DFT results

With PBE+D3(BJ), we obtain for Mg<sub>6</sub>P<sub>3</sub>As in R-3m, #166 a calculated band gap of 0.62 eV.
With HSE06, we obtain for a sheet of SnSTe (on the lattice of MoSTe) (remark: doubtful: this k-mesh is coarse for a metal) a work function of 6.50 eV.
With SevenNet-l3i5 (machine-learned potential), we obtain for HfSnO<sub>4</sub> in P2<sub>1</sub>/c, #14 (+1% uniaxial strain along [001]) an energy relative to the unstrained cell of 0.630 meV/atom and a uniaxial stress, positive in tension of 1.603 GPa.
Calculations on NiAs-type CrAs with PBEsol yield a volume of 15.3 Å³ per atom. Measurements on CrAs (Pnma) find a volume of 15.57 Å³/atom (diffraction).
With PBE0, we obtain for SnGeSi<sub>6</sub> in R3m, #160 a calculated band gap of 1.37 eV.
With PBEsol, we obtain for CsNiCl3-type CsCdBr<sub>3</sub> (-0.5% uniaxial strain along [0001]) a volume of 33.6 Å³ per atom. In the lab, unstrained CsCdBr3 (P63mc) shows a volume of 34.87 Å³/atom (293 K, diffraction).
With HSE06, we obtain for a sheet of GeBi2Te4 (+1.5% biaxial strain in its plane) a calculated smallest direct gap of 0.764 eV.
With PBEsol, we obtain for CdAl<sub>2</sub> in P-3m1, #164 an elastic Debye temperature of 223.2 K.
With r2SCAN+D4, we obtain for SrMgO<sub>2</sub> in Pnma, #62 (remark: doubtful) a hole mass (harmonic mean over directions) of 1.746 m_e.
With PET-MAD-S 1.6+D3(BJ) (machine-learned potential), we obtain for WMoS<sub>2</sub>Se<sub>2</sub> in P3m1, #156 (-4.5% biaxial strain in the (0001) plane) a volume of 17.9 Å³ per atom.
With r²SCAN, we obtain for TaMo<sub>3</sub>As<sub>4</sub> in Cmc2<sub>1</sub>, #36 (+2.25% shear strain between [001] and [010]) a mean distance to the nearest neighbour of 2.539 Å, a shortest distance from As to its first shell of neighbours of 2.515 Å and a longest distance from As to its first shell of neighbours of 3.051 Å.
With PET-OMat-S (machine-learned potential), we obtain for Ti<sub>2</sub>Ru<sub>4</sub>NiAl<sub>3</sub> in P4mm, #99 an energy of formation of -0.70 eV per atom.
Calculations on HgGeSb2 in R3m with MACE-MPA-0 (machine-learned potential) (remark: without LO-TO splitting) yield a top optical phonon of 189 cm⁻¹.
With PET-MAD-S 1.6 (machine-learned potential), we obtain for BaSi2 in P6/mmm a volume of 25.0 Å³ per atom. Experiment gives BaSi2 (P6/mmm) a volume of 26.87 Å³/atom (diffraction).
Calculations on a sheet of InS (+3% uniaxial strain along a shortest lattice vector) with r2SCAN+D3(BJ) yield an ionization potential of 6.60 eV.
Calculations on antifluorite Na<sub>2</sub>Se (-1% biaxial strain in the (110) plane) with GLLB-SC yield a mean electron mass of 0.31 electron masses.